According to HSE06, a sheet of In3GaSeS3 has a theoretical band gap of 2.82 eV. According to HSE06@PBE, the (11-20) facet of ordered Mg0.25Zn0.75O in P3m1, no. 156 (4.9 Å thick film) has a theoretical band gap of 3.65 eV. Experimentally, Mg0.25Zn0.75O (alloy, wurtzite, P63mc) has a band gap of 3.8 eV (film, 300 K, optical absorption). At the r2SCAN level, the (0 1 0) facet of ZrRuP (zirconium ruthenium phosphide) in Pnma, no. 62 (7.7 Å thick film) shows a theoretical band gap of 0.00 eV. Experimentally, bulk ZrRuP (C37, Pnma) has a band gap of 0 eV (a metal, no gap). At the GLLB-SC level, BaPbS2 in P21/c shows a theoretical band gap of 2.93 eV. At the PBEsol level, the (11-20) facet of SnGe2SeTe2 in P3m1, no. 156 (6.3 Å thick film) shows a theoretical band gap of 0.66 eV. According to r2SCAN, a slab cut parallel to the (110) plane of MgO (magnesia) (thickness ~10 Å, Zn replacing the outermost Mg atoms) has a theoretical band gap of 1.59 eV. According to PBE+D3(BJ), the (1 0 0) facet of In2NAs in Pmn21, no. 31 (7.8 Å thick film) has a theoretical band gap of 0.76 eV. At the HSE06@PBE level, a slab cut parallel to the (010) plane of Ga2AlAsSb2 (film thickness ca. 9 Å, Miller indices {100} in the underlying tetragonal lattice, P substitution at the outermost As positions) shows a theoretical band gap of 1.25 eV. According to HSE06@PBE, the (11-20) surface of GaN in R-3m (9.4 Å film) has a theoretical band gap of 1.37 eV. In the lab, bulk GaN (hexagonal, P63mc) shows a band gap of 3.4 eV. At the PBEsol level, Al2B3As2P3 in Cm shows a theoretical band gap of 0.16 eV. According to PBEsol, the (100) surface of Hf4CN in Cmmm (7.6 Å film) has a theoretical band gap of 0.00 eV. According to HSE06@PBE, the (100) surface of HfSnS4 in P21 (18.6 Å film) has a theoretical band gap of 1.35 eV. According to PBEsol+D3(BJ), CuAu-ordered InGaSb2 in P-4m2 has a theoretical band gap of 0.00 eV. As measured, Ga0.5In0.5Sb (alloy, F-43m) has a band gap of 0.34 eV. At the HSE06 level, the (0 1 0) facet of Hg2ZnTe3 in Imm2, no. 44 (6.9 Å thick film) shows a theoretical band gap of 1.71 eV. According to HSE06@PBE, InAl2P3 in Cmc21, no. 36 has a theoretical band gap of 2.52 eV. According to HSE06@PBE, a two-dimensional structure of BiSbSe3 in R3m, no. 160 (number of layers: 1) has a theoretical band gap of 1.21 eV.